Calculated properties

At the DFT (LDA) level, Ge2SiN4 in Cc (-3% uniaxial strain along [010]) (remark: doubtful) shows a m$_h$* (harmonic average over directions) of 1.298 m_e.
At the DFT-PBE level, the yttrium hafnium titanium oxide Y₂HfTiO₇ in Cm (-3% biaxial strain in the (010) plane) shows a longest center-to-vertex distance in the Ti coordination polyhedron of 1.918 Å and a strain along the (010) plane normal of 4.058 %.
At the DFT-PBE level, Ga6P2NAs3 in P31m shows a formation energy from the elements of -0.28 eV per atom.
According to DFT-PBE, Fe$_{10}$Re$_2$Er in Immm has an a-axis lattice constant of 4.686 Å, a unit-cell edge length b of 8.424 Å and a cell parameter along the c axis of 8.582 Å.
At the PET-OMAD-S (machine-learned potential) level, ordered Si$_{0.5}$Sn$_{0.5}$ in Cm ((001) biaxial strain, ε = +1.5%) shows a strain energy of 3.273 meV per atom and an average in-plane normal stress (+ tensile, − compressive) of 1.313 GPa.
At the MACE-MPA-0 (machine-learned potential) level, MnCdSe$_2$ in R$\bar{3}$m ([0001] axis strained by +1.5%, remaining dimensions unchanged) shows a strain energy of 1.496 meV per atom and a uniaxial stress σ (positive in tension) of 1.433 GPa.
According to PBE+U, NiRh2F8 in P21/c has a formation energy from the elements of -1.81 eV per atom.
When unstrained RhTe2 (Pa-3) is measured, the volume is 22.27 Å³/atom (diffraction). According to DFT-PBEsol, 1T-RhTe2 in P-3m1 (+1.2% biaxial strain in the (0001) plane) has an average volume per atom of 23.6 Å³/atom.
At the SevenNet-0 (machine-learned potential) level, Cu$_2$Mg$_5$O$_7$ in C2/m (remark: without LO-TO splitting) shows an ω$_{max}$(Γ) of 484 1/cm.
At the GLLB-SC level, W$_2$Li$_2$O$_7$ in P$\bar{1}$ ((001) biaxial strain, ε = -1%) (remark: doubtful) shows a m$_h$* (harmonic average over directions) of 6.293 m_e.
At the MACE-MPA-0 (machine-learned potential) level, Al$_2$Ni$_7$Ge$_2$ in P$\bar{6}$m2 shows a formation energy from the elements of -0.36 eV per atom.
At the HSE06@PBE level, ordered Ga$_{0.5}$Al$_{0.5}$Sb in Pm (uniaxially strained by -1.6% along [010]) shows a calculated E$_{gap}$ of 1.13 eV.
According to SevenNet-0 (machine-learned potential), MgZnCo2F10 in C2 has an average volume per atom of 12.6 Å³/atom.
According to DFT (LDA), ordered Si$_{1.5}$Ge$_{1.5}$N$_4$ in Pm ((001) biaxial strain, ε$_∥$ = +1%, ε$_⊥$ = 0) has a m$_h$* (harmonic average over directions) of 1.167 m_e.
Experiment gives Si0.5Ge0.5 (alloy, amorphous) an optical gap of 1.45 eV (film, hydrogenated a-Si,Ge:H, about 50 at.% Ge, glow discharge, Tauc plot). According to DFT (LDA), ordered Si$_{0.5}$Ge$_{0.5}$ in P$\bar{3}$m1 (lattice fixed to that of SiSn) has a calculated E$_{gap}$ of 0.00 eV.
According to DFT-PBE, VNbTaZrC$_4$ in R3m ((0001) biaxial strain, ε = +3%) has a density of states at the Fermi level of 0.463 states/eV per atom.
As measured, GaP (F-43m) has a band gap of 2.24 eV (300 K). At the MS2 level, GaP in R$\bar{3}$m shows a calculated E$_{gap}$ of 1.13 eV.
According to RPBE, WMo2 in C2/m (-2% biaxial strain in the (001) plane) has a DOS near E$_F$ (about ±0.2 eV) of 0.532 states/eV per atom.
At the DFT-PBEsol level, Zr$_2$GeO$_6$ in Immm (lattice fixed to that of Zr$_2$HfO$_6$) shows a calculated E$_{gap}$ of 0.63 eV.
At the DFT-HSE06 level, Sr2ZrTiO6 in Amm2 (started as Amm2) shows a calculated minimum direct band gap of 4.863 eV.
According to MACE-MPA-0 (machine-learned potential), TaSi$_5$C$_6$ in P3m1 has a formation energy from the elements of -0.16 eV per atom.
At the DFT (LDA) level, Al$_3$NPAs in P3m1 (uniaxially strained by -1.2% along [0001]) shows an average volume per atom of 17.1 Å³/atom.
According to DFT-PBE, LiI in P63mc has a m$_h$* (harmonic average over directions) of 0.920 m_e.
When AlCu (η2, C2/m) is measured, the formation enthalpy is -39.9 kJ/mol. At the DFT-r2SCAN level, AlCu in Pm-3m (started as CsCl type) (remark: doubtful: it includes the strain energy of another functional's geometry) shows a formation energy from the elements of -0.17 eV per atom.
At the LAK level, NaHgAs in P4/nmm shows a DOS near E$_F$ (about ±0.2 eV) of 0.137 states/eV per atom.
According to PET-OMAD-S (machine-learned potential), PtIr$_7$ in Cmmm ((010) biaxial strain, ε = +2.4%) has a strain energy of 30.37 meV per atom and an average in-plane normal stress (+ tensile, − compressive) of 13.49 GPa.
According to WC, Al$_2$CaC$_2$ in P2/m has a formation energy from the elements of 0.16 eV per atom.
According to EAM (force field), AlPtCo$_2$ in Pmmm (remark: without LO-TO splitting) has an ω$_{max}$(Γ) of 299 1/cm.
According to PET-OMat-S (machine-learned potential), NbSiC2 in P63mc has a bulk modulus B$_0$ of 184 GPa.
According to DFT-PBEsol, TaNbCo6 in P4/mmm (+2% uniaxial strain along [100]) has a DOS near E$_F$ (about ±0.2 eV) of 1.021 states/eV per atom, a strain energy of 4.071 meV per atom and a uniaxial stress σ (positive in tension) of 5.649 GPa.
According to PET-OMAD-S (machine-learned potential), In8P7As in Fmm2 (-1% biaxial strain in the (001) plane) has an average volume per atom of 25.5 Å³/atom.
According to SevenNet-0 (machine-learned potential), Ta$_5$C$_6$ in P6$_3$/mcm has an average volume per atom of 12.1 Å³/atom.